We ran GGA-PBE on NbWO<sub>4</sub> in Pmn2<sub>1</sub> ([100], [001] shear strain component = +3%) and found that its density of states within about 0.4 eV of the Fermi level is 0.416 states/eV per atom.

When HfSiO<sub>4</sub> in F-43m (-0.75% (001) biaxial strain) is calculated with GGA-PBE, the calculated smallest direct gap is 4.775 eV.

When Mg<sub>2</sub>Zn<sub>5</sub>O<sub>7</sub> in R3m (+1% (10-10) biaxial strain) is calculated with GGA-PBEsol, the energy relative to the unstrained cell is 1.287 meV/atom and the mean in-plane stress, positive in tension is 1.866 GPa.

We ran GGA-PBE on CrNi<sub>3</sub>Tl<sub>2</sub>Se<sub>4</sub> in P-4m2 (-1% [001] uniaxial strain) and found that its lattice constant a is 3.930 Å, its lattice constant c is 13.96 Å, its density is 7.336 g/cm³, its mean distance to the nearest neighbour is 2.580 Å, its shortest distance from Cr to its first shell of neighbours is 2.421 Å and its longest distance from Cr to its first shell of neighbours is 2.779 Å.

When In4Ga2As3Sb3 in C2 is calculated with r²SCAN, the energy of formation is -0.30 eV per atom.

When CuFeSeTe in Pmm2 is calculated with rev-vdW-DF2, the energy of formation is -0.06 eV per atom.

When LiCrS2 in P-3m1 is calculated with CHGNet 0.3.0 (machine-learned potential) (remark: not the ground state), the elastic constant C44 is 20.68 GPa, the Poisson's ratio (Hill average) is 0.320, the longitudinal speed of sound in a polycrystal is 5.427 km/s, the transverse speed of sound in a polycrystal is 2.794 km/s and the elastic Debye temperature is 369.3 K.

We ran PET-OMAD-S (machine-learned potential) on ordered Mg<sub>0.5</sub>Zn<sub>0.5</sub>O in R3m and found that its volume is 11.9 Å³ per atom.

We ran GGA-PBEsol on Y<sub>2</sub>ZrNb in Pmm2 and found that its density of states within about 0.2 eV of the Fermi level is 1.200 states/eV per atom and its mean Fermi velocity is 2.482 10⁵ m/s.

When InGaAlAs3 in P3m1 is calculated with PBE0, the calculated smallest direct gap is 1.550 eV.

When ScCu<sub>2</sub>InO<sub>4</sub> in C2/m (+1% (010) biaxial strain) is calculated with r²SCAN, the lattice constant a is 11.77 Å, the lattice constant b is 3.238 Å, the lattice constant c is 5.735 Å, the density is 5.403 g/cm³, the mean distance to the nearest neighbour is 1.922 Å and the shortest distance from In to its first shell of neighbours is 2.180 Å.

We ran SevenNet-0 (machine-learned potential) on Ni3Sn2Bi2 in Cm (+1% uniaxial strain along [100]) and found that its energy relative to the unstrained cell is 0.322 meV/atom and its uniaxial stress, positive in tension is 0.492 GPa.

We ran PET-OMat-S (machine-learned potential) on LuNiFeO<sub>4</sub> in R3m and found that its lowest optical phonon at the zone centre (negative if imaginary) is 86.11 cm⁻¹.

When ordered Si<sub>0.5</sub>Sn<sub>0.5</sub> in R-3m is calculated with GFN1-xTB (tight binding), the volume is 27.3 Å³ per atom.

We ran GGA-PBE on a sheet of GeSe (+1% biaxial strain in its plane) and found that its ionization potential is 4.67 eV.

When SnSi<sub>5</sub>C<sub>6</sub> in P3m1 (+1.5% (10-10) biaxial strain) is calculated with optB88-vdW, the calculated band gap is 0.80 eV.

When Pb<sub>2</sub>SbVO<sub>6</sub> in Amm2 is calculated with DFT-LDA (remark: doubtful: the run may have ended in a false, metastable or unconverged electronic or spin state), the density of states within about 0.2 eV of the Fermi level is 0.301 states/eV per atom, the spin polarisation near the Fermi level is 80.99 % and the largest spin moment on one atom is 1.331 μB.

We ran SevenNet-l3i5 (machine-learned potential) on AlBN<sub>2</sub> in R3m and found that its lowest optical phonon at the zone centre (negative if imaginary) is 279.9 cm⁻¹.

When KNO2 in Imm2 is calculated with PBEsol+D3, the volume is 17.9 Å³ per atom. As measured, KNO2 (Cm) has a volume of 18.41 Å³/atom (diffraction).

When Cd3HgS4 in P3m1 is calculated with PBE0@PBE, the calculated band gap is 2.18 eV.

We ran GGA-PBE on YInAlN3 in P-3m1 (P-3m1 order with 33% unlike pairs) and found that its longitudinal speed of sound in a polycrystal is 6.771 km/s, its transverse speed of sound in a polycrystal is 3.631 km/s and its elastic Debye temperature is 525.9 K.

When ZnGePAs in I2<sub>1</sub>2<sub>1</sub>2<sub>1</sub> (+2% [010] uniaxial strain) is calculated with GGA-PBE, the energy relative to the unstrained cell is 2.110 meV/atom and the uniaxial stress, positive in tension is 1.594 GPa.

We ran DFT-LDA on an ultrathin sheet of SnS and found that its lattice constant a is 4.001 Å, its lattice constant b is 4.028 Å, its mean distance to the nearest neighbour is 2.539 Å, its height between the outermost atoms is 2.861 Å, its shortest distance from S to its first shell of neighbours is 2.539 Å and its longest distance from S to its first shell of neighbours is 2.774 Å.

When Mo<sub>2</sub>PtNi in P2/m is calculated with MACE-MPA-0 (machine-learned potential), the shear modulus (Hill average) is 68.78 GPa, the Young's modulus (Hill average) is 187.7 GPa, the Poisson's ratio (Hill average) is 0.364, the longitudinal speed of sound in a polycrystal is 5.031 km/s, the transverse speed of sound in a polycrystal is 2.324 km/s and the elastic Debye temperature is 319.4 K.

We ran GGA-PBE on Zr<sub>10</sub>Al<sub>6</sub>O in P-31m (-1.2% (11-20) biaxial strain) and found that its density of states within about 0.4 eV of the Fermi level is 0.847 states/eV per atom and its mean in-plane stress, positive in tension is -2.315 GPa.

When Sb<sub>2</sub>Te<sub>3</sub> in Immm (at 2 gigapascals) is calculated with PBE+D3(BJ), the volume is 29.5 Å³ per atom. As measured, Sb2Te3 (R-3m) at ambient pressure has a volume of 31.97 Å³/atom (302 K, diffraction).

We ran GGA-PBE on Er<sub>3</sub>Ni<sub>6</sub>Ga<sub>2</sub> in Im-3m and found that its energy of formation is -0.57 eV per atom.

We ran GGA-PBE on LaYNb<sub>2</sub>O<sub>8</sub> in C2 (remark: doubtful) and found that its hole mass (harmonic mean over directions) is 1.774 m_e.

We ran GGA-PBEsol on YScAl<sub>2</sub>As<sub>4</sub> in R-3m and found that its energy of formation is -0.79 eV per atom.

We ran PBE+D3(BJ) on HfSn<sub>3</sub>S<sub>7</sub>Se in P3m1 and found that its hole mass (harmonic mean over directions) is 0.309 m_e.

We ran GGA-PBE on LuInN<sub>2</sub> in P3m1 and found that its mean electron mass is 0.15 electron masses.

We ran GGA-PBE on In4P3As in R-3m (-2.4% biaxial strain in the (10-10) plane) and found that its density of states within about 0.2 eV of the Fermi level is 0.507 states/eV per atom, its energy relative to the unstrained cell is 9.256 meV/atom and its mean in-plane stress, positive in tension is -2.899 GPa.